First-principles data

Formula & Symmetry & Case & Method & Remark & Result & measured \\
\hline
Ga2ScN3 & P3m1, trigonal & - & PET-OMat-S (machine-learned potential) & - & ΔEf -0.8 eV/atom & - \\
MgZn2HgSe4 & Pmm2 & - & DFT (PBE) & - & calculated VBM–CBM gap 0.6 eV & - \\
TeMoO6 & P4mm & - & MACE-MPA-0 (machine-learned potential) & - & lowest ω_opt(Γ) (< 0 if imaginary) -98.75 1/cm & - \\
ordered In0.5Ga0.5S & - & two-dimensional crystal & HSE03 & - & calculated smallest direct gap 2.607 eV & - \\
Zn2NBr & - & two-dimensional crystal & r2SCAN+D3(BJ) & doubtful & E_vac − E_VBM 4.4 eV & - \\
rock-salt PbSe & Fm-3m & - & DFT (PBE) & - & ΔEf -0.6 eV/atom & formation enthalpy -103.2 kJ/mol (clausthalite, 298 K) \\
Ge2Bi2Te5 & R3m, rhombohedral & - & LDA (VWN) & - & calculated smallest direct gap 0.349 eV & - \\
YNi2B2C & I4/mmm & +1.5% biaxial strain in the (110) plane & MACE-MPA-0 (machine-learned potential) & - & strain energy Es 5.416 meV atom⁻¹; average in-plane stress (σxx + σyy)/2 (tensile > 0) 5.176 GPa & - \\
AlAs & - & at the lattice parameters of GaAs & optB88-vdW & without LO-TO splitting & maximum zone-center phonon frequency (no LO-TO splitting) 341 1/cm & unstrained AlAs (zinc blende, F-43m): highest zone-centre phonon 363 cm⁻¹ (Raman) \\
ordered W0.5Mo0.5Se2 & P-6m2, hexagonal & -1% isotropic strain within the (0001) plane & HSE06@PBE & - & calculated VBM–CBM gap 1.4 eV & W0.5Mo0.5Se2 (monolayer, P63/mmc): optical gap 1.57 eV (monolayer, 300 K, photoluminescence) \\
Al2Ga3InN6 & Cm, monoclinic & - & HSE06@PBE & - & calculated smallest direct gap 2.802 eV & - \\
ZrPtS2Se2 & - & sheet, +1.5% uniaxial strain along a shortest lattice vector & r2SCAN meta-GGA & doubtful & E_vac − E_CBM 5.3 eV & - \\
ordered HfSe0.5Te1.5 & P3m1, trigonal & at the lattice parameters of Mo2SeTe3 & DFT-LDA & - & electronic DOS in a window of about ±0.2 eV centered on the Fermi energy 0.767 states/eV per atom & - \\
Nb2TaN3 & P-3m1, trigonal & - & SevenNet-l3i5 (machine-learned potential) & - & mean atomic volume 11 A^3/atom & - \\
PtPd5Si3 & Amm2 & +1.5% uniaxial strain along [001] & DFT (PBE) & - & longest center-to-vertex distance in the Pt coordination polyhedron 2.485 Å; mean strain normal to the load axis -0.613 % & - \\
In4TeSe2S & P3m1 & - & PBE+D3(BJ) & without LO-TO splitting & maximum zone-center phonon frequency (no LO-TO splitting) 246 1/cm & - \\
CdCs2Se2O6 & R-3m, rhombohedral & at the lattice parameters of Rb2CdSe2O6 & DFT-LDA & - & lowest ω_opt(Γ) (< 0 if imaginary) 83.74 1/cm; average electronic part of the relative permittivity 3.737; long-wavelength index of refraction (isotropic average) 1.933; birefringence Δn (ne − no) -0.139 & - \\
ordered NiSi0.25Ge0.75 & Pmn2_1, orthorhombic & - & DFT (PBEsol) & - & ΔEf -0.4 eV/atom & - \\
LiTaO3 & P4/mbm & - & DFT (PBE) & - & calculated smallest direct gap 2.737 eV & LiTaO3 (R3c): smallest direct gap 4.9 eV (298 K) \\
NiF2 & R-3m, rhombohedral & at 3 GPa & rev-vdW-DF2 & - & mean atomic volume 11 A^3/atom & NiF2 (P42/mnm) at ambient pressure: volume 11.11 Å³/atom (diffraction) \\
zinc-blende FeN & F-43m & +0.5% biaxial strain in the (001) plane & AM05 & - & electronic DOS in a window of about ±0.2 eV centered on the Fermi energy 0.681 states/eV per atom; mean carrier speed at the Fermi energy 3.559 10⁵ m/s & - \\
NbAlPb2O6 & P4/mmm, tetragonal & - & DFT (PBEsol) & without LO-TO splitting & maximum zone-center phonon frequency (no LO-TO splitting) 716 1/cm & - \\
CuMg5O6 & Cm, monoclinic & - & DFT-LDA & - & maximum spin magnetic moment on a single atom 0.551 Bohr magnetons & - \\
Bi2LiKO6 & R3, rhombohedral & - & MACE-MPA-0 (machine-learned potential) & - & elastic stiffness constant C44 37.32 GPa; Poisson's ratio νH in the Hill approximation 0.253; aggregate compressional wave velocity VP 4.165 km/s; aggregate shear-wave velocity VS 2.395 km/s; θD from the mean sound velocity 325.8 K & - \\